Computed values

Q: What does hybrid DFT (HSE06) give for a Ta4CoSi(101) slab (P4/mcc, tetragonal) (7.7 Å slab)?
A: The work function is 4.30 eV.

Q: What does hybrid DFT (HSE06) give for a LaYGe3(001) slab (Cmcm, orthorhombic) (4.0 Å slab)?
A: The computed band-gap energy is 0.00 eV.

Q: What does HSE12s give for a MgRuIn2(010) slab (Cmcm, orthorhombic) (10.5 Å slab)?
A: The D(E) averaged from about 0.2 eV below to about 0.2 eV above EF is 0.320 states/eV per atom.

Task: estimate the DFT (LDA) result for Se on the O site in corundum-type gallium oxide (site fraction 1/24).
Answer: computed max. energy gap near EF 1.691 eV and computed electronic gap between occupied and empty levels 1.691 eV
Measurements on undoped Ga2O3 (α, corundum, R-3c) find a band gap of 5.1 eV.

Q: What does rev-vdW-DF2 give for 4H-tin disulfide (P6_3mc, hexagonal)?
A: The computed max. energy gap near EF is 1.212 eV and the computed electronic gap between occupied and empty levels is 1.212 eV.
When it is measured, the band gap is 2.22 eV (4-layer polytype, optical absorption).

Task: estimate the DFT (PBEsol) result for Sr6AlGaO2 (Fm-3m, cubic).
Answer: vt (polycrystal) 2.315 km/s and elastic Debye temperature θD 258.0 K

Task: estimate the GAM result for a neutral C vacancy (site 1 of 2) in a sheet of ZnB2C8N8 (19-atom cell) (remark: doubtful).
Answer: ionisation energy 8.86 eV

Task: estimate the DFT (PBEsol) result for CdZn2STe2 (I-4m2, tetragonal).
Answer: computed max. energy gap near EF 0.768 eV and computed electronic gap between occupied and empty levels 0.768 eV

Q: What does DFT (PBEsol) give for the (11-20) surface of LaYPS (R3m) (8.1 Å film)?
A: The surface energy γ is 1.33 J/m².

Task: estimate the DFT (LDA) result for Mg2Ir2Li3Zn (C222, orthorhombic) (remark: doubtful: it includes the strain energy of another functional's geometry).
Answer: enthalpy of formation -0.15 eV per atom

Q: What does DFT (r2SCAN) give for Ba4CaAg (P4/mmm, tetragonal)?
A: The computed band-gap energy is 0.00 eV.

Q: What does DFT (PBEsol) give for Sb on the Te site (next to 3 Cd and 1 Hg) in MgCd2Hg4Te7 (Cm, monoclinic) (site fraction 1/21) (remark: doubtful)?
A: The substitution energy is 1.25 eV.